Calculated properties

When GdAuCu4 (No. 216) is calculated with PBEsol, the lattice parameter along the a axis is 7.039 angstrom. Experiment gives GdAuCu4 (F-43m) a = 7.143 Å (polycrystal, 295 K, powder X-ray diffraction).
We ran r2SCAN on a (110) slab of AgCu6 (No. 71) (slab thickness = 8.4 Å) and found that its work function is 4.73 eV.
We ran HSE06 on a Sn_As center in Sc2PAs (No. 123) (on 1 of 8 sublattice sites) and found that its mean density of states in a window of roughly ±0.4 eV centred on EF is 0.165 states/eV per atom.
We ran MS1 on CaYPt4In2 (No. 187) and found that its mean density of states in a window of roughly ±0.4 eV centred on EF is 0.438 states/eV per atom.
We ran PET-OMat-S (machine-learned potential) on HfTa3Mn2Au18 (No. 107) and found that its volume per atom is 18.0 Å3/atom.
When the (100) surface of UNCl (P4/nmm) (7.6 Å film) is calculated with r2SCAN, the net magnetization is 0.67 μB/atom.
We ran HSEsol on a (10-10) slab of Ti2TaZn6 (No. 191) (slab thickness = 12.6 Å) and found that its work function is 4.61 eV.
We ran r2SCAN+rVV10 on an ultrathin sheet of Bi2PoSe2 (No. 160) (2 ML) (remark: doubtful) and found that its VBM depth below vacuum is 6.16 eV.
When the (0001) surface of Mo3InS3 (P63/m) (11.1 Å film) is calculated with PBEsol (remark: doubtful: the cells may differ in a second way, such as a distortion that only some of them made, so their differences needn't come from the stated change), the surface energy σ is 1.09 J/m².
When the (110) surface of MgRuNiAl (F-43m) (12.6 Å film) is calculated with optB88-vdW (remark: doubtful: it includes the strain energy of another functional's geometry), the surface energy σ is 1.99 J/m².
We ran HSE06 on an In_Zn center in MgZn2S3 (No. 8) (on 1 of 10 sublattice sites) and found that its calculated maximum gap around the Fermi energy is 2.252 eV, its calculated E_gap (HOMO-LUMO) is 0.486 eV, its total spin moment ms of the cell is 1 μ_B and its largest atomic spin magnetic moment is 0.278 μ_B.
When a V_Si^{0} center (site 7 of 9) in Sn6GeSi9 (No. 8) (48-atom cell, chemical potentials of the pure elements) is calculated with PET-OMat-S (machine-learned potential) (remark: doubtful: a label or description may not fit the structure that was computed), the E_f is -0.47 eV.
When a neutral Ti-on-Ni antisite in Ti2WNi (Fm-3m) (32-atom cell, from the pure elements) is calculated with r2SCAN+rVV10, the E_f is 0.80 eV.
We ran HSE12s+SOC on a (110) film of Sr2AuBi (about 8 Å thick, with Sb for the outermost Bi) (remark: doubtful: the gap is so narrow that the bands may be crossed or inverted) and found that its calculated smallest direct gap is 0.317 eV.
When Mn substituting for Ag in Na2AgSbCl6 (R3) (1 in 4) is calculated with PBEsol, the total spin moment ms of the cell is 4 μ_B and the largest atomic spin magnetic moment is 4.079 μ_B.
We ran optPBE-vdW on a (100) slab of Fe8Zn (No. 139) (slab thickness = 8.4 Å) and found that its net magnetization is 2.26 μB/atom.
We ran r2SCAN+rVV10 on a Nb_W center (next to 3 Ge and 7 Si) in W3GeSi5 (No. 42) (16.7% Nb-doped) and found that its mean density of states in a window of roughly ±0.4 eV centred on EF is 0.204 states/eV per atom.
When Ir2PtAl2Co (I4/mmm) is calculated with PBEsol, the density ρ is 14.33 g/cm3, the average nearest-neighbor distance is 2.590 angstrom, the lattice parameter along the a axis is 4.025 angstrom, the unit-cell edge length c is 19.81 angstrom, the mean Al–neighbor distance (12 nearest neighbors) is 2.680 angstrom and the mean Co–neighbor distance (12 nearest neighbors) is 2.694 angstrom.
We ran r2SCAN on Sc6Zn2Cd3Si (No. 38) and found that its mean Cd–neighbor distance (8 nearest neighbors) is 2.981 angstrom.
We ran optB88-vdW on a Se_Mg^{0} center in MgSe2 (No. 58) (selenium-rich, 24 atoms/cell) (remark: doubtful: it includes the strain energy of another functional's geometry) and found that its E_f is 1.75 eV.
When a (100) slab of Ca2Pd3Sb2 (No. 12) (slab thickness = 5.0 Å) is calculated with r2SCAN+SOC, the calculated E_gap is 0.00 eV.
We ran r2SCAN on the (100) surface of TiVGe (Pnma) (13.2 Å film) (remark: doubtful: the cells may be in different spin or electronic states, so their differences needn't come from the stated change) and found that its surface energy σ is 2.82 J/m².
When a Fe_W center in WRh3 (No. 194) (on 1 of 6 sublattice sites) is calculated with PET-OMat-S (machine-learned potential), the substitutional energy is 1.02 eV.
When LiCrBr4 (P2/m) is calculated with r2SCAN+rVV10 (remark: doubtful), the directionally averaged hole effective mass (harmonic mean) is 1.222 m_0.
We ran PBEsol on the (11-20) surface of MgSnCoF6 (P312) (10.6 Å film) and found that its net magnetization is 0.33 μB/atom.
We ran r2SCAN on a (110) slab of Ag9Cu (No. 123) (slab thickness = 4.1 Å) and found that its work function is 4.43 eV.
When Nb5In (No. 123) is calculated with HSE06 (remark: doubtful: it includes the strain energy of another functional's geometry), the ΔHf is -0.05 eV/atom.
We ran HSEsol on a sheet of Zr2S3Se (Pmn21) (2 layers) and found that its calculated E_gap is 1.46 eV.
We ran r2SCAN on Zn substituting for Cu in Cu2O3 (Fdd2) (1 in 12) and found that its lattice parameter along the a axis is 9.600 angstrom, its length of lattice vector b is 12.05 angstrom, its unit-cell edge length c is 3.423 angstrom, its doped-site bond distance d_avg, averaged over the 4 nearest neighbours is 2.016 angstrom and its relative change in mean atomic volume is 0.993 %.
We ran r2SCAN+SOC on a Cd_Sn center in Cu2Sn (No. 129) (on 1 of 8 sublattice sites) and found that its mean density of states in a window of roughly ±0.4 eV centred on EF is 0.313 states/eV per atom.
When a Ge_C center in LaPt2B2C (No. 139) (on 1 of 5 sublattice sites) is calculated with PBEsol, the substitutional energy is 2.27 eV.
When a neutral O interstitial in MnNi14Sn (P4/mmm) (32-atom cell, from the pure elements) is calculated with SOGGA (remark: doubtful: it includes the strain energy of another functional's geometry), the E_f is 0.74 eV.